When CuPt-ordered GaAlAs2 (R3m) (at a pressure of 1.5 GPa) is calculated with PBE, the relative change in volume ΔV/V0 is -2.195 %. When MgZn3O4 (P3m1) is calculated with HSE06@PBE, the calculated Eg is 2.99 eV. In the lab, Mg0.25Zn0.75O (alloy, wurtzite, P63mc) shows a band gap of 3.8 eV (film, 300 K, optical absorption). When MgHgSeTe (R3m) is calculated with PBE (remark: doubtful: the gap is so narrow that the bands may be inverted), the harmonic average of the effective mass of holes over crystal directions is 0.096 m₀. We ran PET-OMat-S (machine-learned potential) on IrPtNi6Si8 (Pm) and found that its formation energy from the elements is -0.53 eV/atom. We ran PBEsol on Al4Bi2AsSb (P-42m) (remark: without LO-TO splitting) and found that its highest Γ-point phonon frequency is 335 cm⁻¹. We ran HSE03 on ScGe2SbTe5 (P3m1) (biaxially strained by +1.5% in the (0001) plane) and found that its calculated Eg is 0.55 eV. We ran r2SCAN on Na4SnO3 (Cc) (-2.4% biaxial strain in the (100) plane) and found that its cell length a is 5.840 Å, its b-axis length is 16.19 Å, its unit cell dimension c is 5.708 Å, its density ρ is 3.370 g/cm³, its average nearest-neighbour interatomic distance is 2.152 Å and its shortest Sn–X distance (X in the first shell) is 2.023 Å. We ran PBEsol on Ti2PdAg (Pmm2) and found that its mean atomic volume is 15.6 Å³ per atom. We ran PBEsol on WMoSeTe2S (P3m1) (biaxially strained by +1.5% in the (0001) plane) (remark: doubtful: the gap is so narrow that the bands may be inverted) and found that its harmonic average of the effective mass of holes over crystal directions is 0.850 m₀. We ran PET-OMAD-S (machine-learned potential) on NbSiC2 (P6_3mc) and found that its lowest optical phonon frequency at Γ (imaginary shown as negative) is 76.51 cm⁻¹. We ran PBE+U on Sr3MnRhO6 (C2/c) and found that its mean atomic volume is 13.9 Å³ per atom. When Ti5VO10 (Amm2) (biaxially strained by +2% in the (001) plane) is calculated with PBEsol, the density of states N(E) averaged over approximately EF ± 0.4 eV is 0.645 states/eV per atom, the spin polarization ratio near the Fermi energy is 43.22 %, the maximum local spin moment is 1.567 μ_B, the E_strained − E_unstrained is 5.749 meV atom⁻¹ and the avg. in-plane stress (+ = tension) is 3.790 GPa. We ran PBEsol on Mn3Co3AsP2 (P-6) and found that its formation energy from the elements is -0.56 eV/atom. When Zn2TeSe (P-4m2) (-1% biaxial strain in the (100) plane) is calculated with HSE06@PBE, the calculated direct band gap is 1.694 eV. Experimentally, unstrained ZnSe0.5Te0.5 (alloy, F-43m) has a band gap of 2.3 eV. We ran MACE-MPA-0 (machine-learned potential) on SnC (R3m) and found that its mean atomic volume is 16.2 Å³ per atom. When PbCoF5 (P2_1/c) is calculated with PBE+U, the mean atomic volume is 16.3 Å³ per atom. When cubic BaZrO3 (Pm-3m) (biaxially strained by +1.6% in the (110) plane) is calculated with TASK, the calculated direct band gap is 4.383 eV. Measurements on unstrained BaZrO3 (cubic perovskite, Pm-3m) find a smallest direct gap of 4.86 eV (UV-visible transmittance). When TiCr3O6 (R3) is calculated with MACE-MPA-0 (machine-learned potential), the lowest optical phonon frequency at Γ (imaginary shown as negative) is 145.4 cm⁻¹. We ran LDA on antiferrodistortive SrTiO3 (biaxially strained by -2% in the (001) plane) (remark: doubtful) and found that its harmonic average of the effective mass of holes over crystal directions is 3.219 m₀. When CrNbC (P2/m) is calculated with PET-OMat-S (machine-learned potential), the mean atomic volume is 12.0 Å³ per atom. We ran LDA on PbSnP2 (P-6m2) and found that its formation energy from the elements is 0.14 eV/atom. We ran PBEsol on Cs6OCl4 (R-3c) (remark: doubtful) and found that its harmonic average of the effective mass of holes over crystal directions is 5.522 m₀. When BaAlSiH (P3m1) (biaxially strained by +3% in the (10-10) plane) is calculated with PET-OMAD-S+D3(BJ) (machine-learned potential) (remark: without LO-TO splitting), the highest Γ-point phonon frequency is 1220 cm⁻¹. We ran PET-MAD-S 1.6+D3(BJ) (machine-learned potential) on tetradymite-type Sb2SeTe2 (+3% [11-20] uniaxial strain, lateral dimensions fixed) and found that its lowest optical phonon frequency at Γ (imaginary shown as negative) is 40.73 cm⁻¹.